Simulation summary

According to DFT (r2SCAN), lead molybdenum fluoride (PbMoF6) (I4/m) has a volume of 20.3 Å³ per atom.
Measurements on unstrained U2RuGa8 (P4/mmm) find a volume of 18.53 Å³/atom (diffraction). At the DFT-PBEsol level, U2RuGa8 intermetallic (P4/mmm) ([001] axis strained uniaxially by +1.6%) (remark: not the ground state) shows a volume of 17.9 Å³ per atom.
At the DFT (r2SCAN) level, TaRuPd4 intermetallic (F-43m) shows a volume of 15.6 Å³ per atom.
According to PET-OMat-S (machine-learned potential), Nb5TaC3N3 (P3m1) has a volume of 11.4 Å³ per atom.
Measurements on unstrained TaGe2 (P6222) find a volume of 15.79 Å³/atom (diffraction). According to DFT (r2SCAN), tantalum digermanide (Pnma) ([100] axis strained uniaxially by +1%) has a volume of 16.9 Å³ per atom.
At the DFT-PBEsol level, HfTiIr4Zn2 intermetallic (I-4m2) ((001) biaxial strain, ε = -0.8%) shows a volume of 14.6 Å³ per atom.
According to PET-OMAD-S (machine-learned potential), Mg2Pt4AlGa3 (C2/c) has a volume of 16.6 Å³ per atom.
According to SCAN+rVV10, calcium hafnium chloride (CaHfCl6) (R-3) has a volume of 25.8 Å³ per atom.
At the DFT (r2SCAN) level, HfZrNi2Au intermetallic (Cmmm) ((001) biaxial strain, ε = +1%) shows a volume of 16.1 Å³ per atom.
According to BEEF-vdW, Sc4FePd intermetallic (P4/mmm) has a volume of 19.8 Å³ per atom.
At the SevenNet-0 (machine-learned potential) level, Rb2CaF2I2 (I4/mmm) shows a volume of 31.6 Å³ per atom.
At the DFT-PBEsol level, LaScOSe2 (P4/nmm) shows a volume of 21.6 Å³ per atom.